Calculated properties

Q: What does HSE06 give for a Zr₃TiO₈(1 0 0) slab in Cmmm, #65 (10.1 Å thick)?
A: The specific surface energy is 1.0 J/m^2.

Task: estimate the HSE06 result for In-site Pb in a sheet of InSbSe₃ (1 in every 4 substituted) (remark: doubtful).
Answer: work function φ 5.6 eV

As measured, ZnGeN2 (Pna21) has a volume of 11.40 Å³/atom (diffraction).
Q: What does MACE-MPA-0 (machine-learned potential) give for chalcopyrite ZnGeN₂?
A: The volume per atom is 12 Å^3/atom.

Task: estimate the AM05 result for a neutral As vacancy (next to 2 Ca, 1 Hf and 3 Y) in CaY2HfAs4 in P2/m (32-atom cell).
Answer: DOS near EF (about ±0.4 eV) 0.246 states/eV per atom